Computed values

Q: What does r²SCAN+rVV10 give for NbMo3O11 in #8?
A: The volume per atom is 13.8 Å^3/atom.

Q: What does r2SCAN give for Cr2FeC2 in Cmcm?
A: The max. atomic moment is 1.94 μB, the saturation magnetisation μ_0M_s is 0.00 T, the absolute value of the spin polarization at EF is 0.00 % and the ferromagnetic stabilization energy relative to the lowest competing magnetic order is -36 meV per magnetic atom.

Q: What does HSE06 give for Bi3B4Br5 in R3?
A: The calculated smallest valence-to-conduction band separation at the same k-point is 1.71 eV.

Task: estimate the PBE0 result for Sr16Hf7TeO32 in #1.
Answer: calculated band gap 3.96 eV

Q: What does r2SCAN give for BaCa4Pt2In in #12?
A: The volume per atom is 29.7 Å^3/atom.

Task: estimate the HSE06 result for Hf2O3Te in #14.
Answer: calculated smallest valence-to-conduction band separation at the same k-point 1.95 eV

Task: estimate the r²SCANh result for cubic CdO2 in #205.
Answer: volume per atom 12.4 Å^3/atom

Q: What does r2SCAN give for Nb2PSe2 in #166?
A: The B0 is 39 GPa.

Task: estimate the HSE06 result for ThCN in #12.
Answer: calculated smallest valence-to-conduction band separation at the same k-point 3.13 eV and calculated SOC-corrected band gap 2.48 eV

Q: What does optB86b-vdW give for RhBi in #129?
A: The volume per atom is 25.1 Å^3/atom.
When RhBi (P63/mmc) is measured, the volume is 20.55 Å³/atom (diffraction).

Task: estimate the r2SCAN result for the (013) surface of Co2Si in Pnma.
Answer: specific surface energy 2.08 J/m²

Task: estimate the r2SCAN result for NaCu4S3 in #166.
Answer: volume per atom 15.9 Å^3/atom

Q: What does r²SCAN+rVV10 give for Lu2HfSnS6 in #146?
A: The ρ_calc is 5.94 g/cm³, the energy relative to competing phases is 69 meV/atom and the atomization energy per atom is 5.53 eV per atom.

Q: What does r2SCAN give for the (201) surface of Zr3Ti2Si3 in Pnma?
A: The vacuum work function is 3.70 eV.

Task: estimate the r2SCAN result for a neutral missing N atom in LaYN2 in #33.
Answer: M_tot(with vacancy) − M_tot(pristine) 1 μB

Q: What does r2SCAN give for Ni2Pd5 in #139?
A: The shear elastic modulus is 64 GPa and the tensile modulus is 173 GPa.